PBE gives the (001) surface of CoSbS [P213] (11.7 Å film) an ionization energy of 4.69 eV.
r2SCAN+rVV10 predicts that a two-dimensional (2D) nanosheet of FeC2N2S2 [C2/m, No. 12] (2 monolayers) has an ionization energy of 5.02 eV.
r2SCAN gives the (10-10) surface of wurtzite SiGe [P63mc] (6.8 Å film, hydrogen-capped) an ionization energy of 4.67 eV.
PBEsol gives ZnO(10-10) (8.4-Å-thick slab) an ionization energy of 5.86 eV. In experiments on it, the ionisation energy is 8 eV ((10-10) face).
PBE gives the (11-20) surface of InAlAsSb [P3m1] (13.0 Å film) an ionization energy of 4.88 eV.
HSE06@PBE predicts that a two-dimensional (2D) nanosheet of Mo2TeSSe2 has an ionization energy of 5.31 eV.
SCAN predicts that AlGaInSb3(11-20) [P3m1, No. 156] (6.6-Å-thick slab) has an ionization energy of 4.83 eV.
r2SCAN gives AgKBr2(10-10) [P-3m1, No. 164] (3.7-Å-thick slab) an ionization energy of 5.56 eV.